DFT-PBEsol gives Sr substituting for Ca in CaMg2Au2 [I4/mmm] (1 in 5) a ΔE_sub of -0.05 eV.
DFT (LDA) predicts that Bi2Se2Te [R3m] has a calculated direct band gap of 0.394 eV. Experiment gives Bi2Se2Te (alloy, R-3m) a band gap of 0.25 eV (ARPES at 10-80 K).
r2SCAN+D3(BJ) predicts that a neutral selenium vacancy (V_Se) (site 3 of 7) in ordered HfS₀.₂₅Se₁.₇₅ [Pm, no. 6] (24-atom cell) (remark: doubtful: the moment doesn't fit the electron count, so bands are partly filled on this k-mesh) has a calculated widest gap in the density of states around EF of 0.261 eV and a calculated gap between the highest occupied and lowest unoccupied levels of 0.000 eV.
N12 predicts that the (110) facet of GaInNAs [Pmc2₁, no. 26] (13.2 Å film) (remark: doubtful: it includes the strain energy of another functional's geometry) has a surface energy γ of 0.53 J/m².
DFT (LDA) predicts that gadolinium incorporated on the indium sublattice (Gd_In) in zincblende InSb [F-43m, no. 216] (1 in 16) has a calculated gap between the highest occupied and lowest unoccupied levels of 0.000 eV.
vdW-DF-C09 predicts that Sc₃LaI₄Br₄ [Cm, no. 8] has a mean atomic volume of 30.4 Å^3/atom.
OFR2 predicts that SnPt₂SrAs [P2₁/m, no. 11] (remark: doubtful: it includes the strain energy of another functional's geometry) has a formation enthalpy of -0.80 eV/atom.
HISS+SOC predicts that the (010) facet of ordered AgTe₀.₅S₁.₅ [Cc, no. 9] (5.7 Å film) (remark: doubtful: it includes the strain energy of another functional's geometry) has a surface energy γ of 0.19 J/m².
MACE-MPA-0 (machine-learned potential) gives PdMoHf₄ [P4/mmm, no. 123] a lowest zone-center optical phonon frequency (negative if imaginary) of 48.05 cm^-1.
DFT-PBEsol predicts that the (100) facet of Zn₂Hg₂MgSe₅ [I-4m2, no. 119] (8.3 Å film) has a surface energy γ of 0.31 J/m².
DFT (LDA) gives the (010) facet of Sn₃Ge₂Si [Cm, no. 8] (8.6 Å film, hydrogen-capped) an ionization energy of 4.71 eV.
TASK gives iron incorporated on the vanadium sublattice (Fe_V) in VLuO₄ [C2/c, no. 15] (1 in 4) a total magnetic moment per cell of 3 Bohr magnetons and a maximum local spin moment of 2.523 Bohr magnetons.
DFT-r2SCAN predicts that TaBi6O12 [R-3] has a lattice parameter along the a axis of 10.33 angstrom and a lattice constant c of 9.457 angstrom.
HSE06+BSE gives FrLi3S2 [P-3m1] a ground-state direct-exciton binding energy of 0.939 eV, a threshold energy for strong absorption (10 per micrometer) of 2.795 eV, a power reflection coefficient at 589 nm of 12.30 % and a real part of the complex refractive index at 589 nm of 2.080.
r2SCAN+D3(BJ) predicts that a neutral hafnium vacancy (V_Hf) (site 1 of 2) in SnHf₂S₄Se₂ [Cm, no. 8] (27-atom cell) has an avg. 1NN radial relaxation around the defect (+ outward, − inward) of -0.151 angstrom and a largest atomic shift in the host crystal of 0.850 angstrom.
DFT-HSE06 predicts that the (100) surface of Cs2MgSnTe4 [I-42m] (4.5 Å film) has a conduction band minimum below the vacuum level of 3.25 eV.